Computed values

trigonal In₂AlP₂As (P3̄m1) / r²SCAN / D(E) averaged from about 0.2 eV below to about 0.2 eV above E_F 0.404 states/eV per atom
orthorhombic ordered W₀.₅Mo₀.₅Pt (Cmmm) / MS2 / D(E) averaged from about 0.2 eV below to about 0.2 eV above E_F 0.748 states/eV per atom / mean Fermi velocity ⟨v_F⟩ 3.970 10⁵ m/s
tetragonal GdTeSe₂O (P4/nmm) / LDA (VWN) / D(E) averaged from about 0.2 eV below to about 0.2 eV above E_F 0.148 states/eV per atom / near-E_F spin polarization -2.11 % / largest single-site spin moment (m_max) 6.884 μ_B
cubic TiFeCoSi (F4̄3m), under biaxial strain of +1.5% in the (001) plane / PBEsol / D(E) averaged from about 0.2 eV below to about 0.2 eV above E_F 0.495 states/eV per atom / mean Fermi velocity ⟨v_F⟩ 2.161 10⁵ m/s / near-E_F spin polarization 92.90 % / largest single-site spin moment (m_max) 0.592 μ_B / E_strain 4.601 meV atom⁻¹ / mean in-plane stress σ_∥ (positive = tensile) 4.236 GPa
tetragonal MoGeP (P4/nmm) / LDA / D(E) averaged from about 0.2 eV below to about 0.2 eV above E_F 0.778 states/eV per atom
La3YO (Pm-3m), at 2 GPa / AM05 / D(E) averaged from about 0.2 eV below to about 0.2 eV above E_F 0.817 states/eV per atom
orthorhombic LaPt (Cmcm) / PBEsol / D(E) averaged from about 0.2 eV below to about 0.2 eV above E_F 0.703 states/eV per atom / mean Fermi velocity ⟨v_F⟩ 5.533 10⁵ m/s / Drude plasma energy ħω_p averaged over directions 5.344 eV / bulk resistivity × MFP, directional mean 11.13 10⁻¹⁶ Ω m²
trigonal Ru₂Al₇ (P3̄1m) / AM05 (remark: doubtful) / D(E) averaged from about 0.2 eV below to about 0.2 eV above E_F 0.555 states/eV per atom
MgCuPdZn (F-43m) / r²SCAN-L / D(E) averaged from about 0.2 eV below to about 0.2 eV above E_F 0.328 states/eV per atom / mean Fermi velocity ⟨v_F⟩ 10.58 10⁵ m/s
ZrTiCu (Imma) / HISS / D(E) averaged from about 0.2 eV below to about 0.2 eV above E_F 1.071 states/eV per atom
La2Sc3P4As (Imm2), +2.4% biaxial strain in the (010) plane / SCAN / D(E) averaged from about 0.2 eV below to about 0.2 eV above E_F 0.073 states/eV per atom
tetragonal Pd₅Zn₂Cu (I4/mmm) / r²SCAN+SOC (remark: doubtful) / D(E) averaged from about 0.2 eV below to about 0.2 eV above E_F 0.310 states/eV per atom
fcc Ir (Fm-3m), +0.8% uniaxial strain along [110] / r²SCAN / D(E) averaged from about 0.2 eV below to about 0.2 eV above E_F 0.885 states/eV per atom / mean Fermi velocity ⟨v_F⟩ 8.102 10⁵ m/s / Drude plasma energy ħω_p averaged over directions 10.78 eV / bulk resistivity × MFP, directional mean 3.720 10⁻¹⁶ Ω m² / E_strain 1.675 meV atom⁻¹ / uniaxial stress (+ tensile, − compressive) 4.699 GPa; vs lab value: Ir (Fm-3m): product of resistivity and mean free path 3.8 10⁻¹⁶ Ω m² (film, 295 K, by Fuchs' model, Fuchs-Sondheimer fit of resistivity against thickness)
VPdS2 (R-3m) / AM05 / D(E) averaged from about 0.2 eV below to about 0.2 eV above E_F 0.329 states/eV per atom / mean Fermi velocity ⟨v_F⟩ 4.352 10⁵ m/s / Drude plasma energy ħω_p averaged over directions 3.281 eV / ω_p (basal plane) 3.861 eV / c-axis Drude plasma frequency 1.576 eV / bulk resistivity × MFP, directional mean 23.61 10⁻¹⁶ Ω m²
tetragonal SrIrSi (P4/nmm) / r²SCAN / D(E) averaged from about 0.2 eV below to about 0.2 eV above E_F 0.468 states/eV per atom / Drude plasma energy ħω_p averaged over directions 3.541 eV / ω_p (basal plane) 3.235 eV / c-axis Drude plasma frequency 4.084 eV / bulk resistivity × MFP, directional mean 20.69 10⁻¹⁶ Ω m² / ρλ perpendicular to the c-axis 24.03 10⁻¹⁶ Ω m²
trigonal LaYCu₂Ga₂ (P3̄m1), at the lattice parameters of LaYCu₂Si₂ / vdW-DF2 / D(E) averaged from about 0.2 eV below to about 0.2 eV above E_F 0.932 states/eV per atom
L12 FePt₃, under biaxial strain of -0.8% in the (001) plane / WC (remark: not the ground state) / D(E) averaged from about 0.2 eV below to about 0.2 eV above E_F 1.159 states/eV per atom / mean Fermi velocity ⟨v_F⟩ 3.024 10⁵ m/s / near-E_F spin polarization -39.24 % / largest single-site spin moment (m_max) 3.146 μ_B; vs lab value: unstrained FePt3 (Cu3Au type, Pm-3m): ordered moment 3.3 μB (for Fe, atomically ordered, neutron diffraction)
rhombohedral VMo₂N₃ (R32) / LAK / D(E) averaged from about 0.2 eV below to about 0.2 eV above E_F 0.543 states/eV per atom
orthorhombic ordered Sn₀.₆Ge₀.₄ (Imm2), under an applied pressure of 2 GPa / PBEsol / D(E) averaged from about 0.2 eV below to about 0.2 eV above E_F 0.092 states/eV per atom
trigonal TaMoSi₂C₄ (P3m1), under an applied pressure of 4 GPa / TASK / D(E) averaged from about 0.2 eV below to about 0.2 eV above E_F 0.356 states/eV per atom
WC-type NbN / LAK / D(E) averaged from about 0.2 eV below to about 0.2 eV above E_F 0.063 states/eV per atom
Mn2AlB2 MAB phase (Cmmm) / HSEsol (remark: doubtful: the run may have ended in a false, metastable or unconverged electronic or spin state) / D(E) averaged from about 0.2 eV below to about 0.2 eV above E_F 0.104 states/eV per atom / near-E_F spin polarization 99.56 % / largest single-site spin moment (m_max) 0.612 μ_B; vs lab value: ordered moment 0.71 μB (for Mn, at 1.6 K, by neutron diffraction)
YCo2Ge2 (I4/mmm), +3% biaxial strain in the (001) plane / AM05 / D(E) averaged from about 0.2 eV below to about 0.2 eV above E_F 0.950 states/eV per atom / E_strain 17.06 meV atom⁻¹ / mean in-plane stress σ_∥ (positive = tensile) 5.581 GPa
NbNi (P4/nmm) / WC / D(E) averaged from about 0.2 eV below to about 0.2 eV above E_F 0.757 states/eV per atom / mean Fermi velocity ⟨v_F⟩ 3.391 10⁵ m/s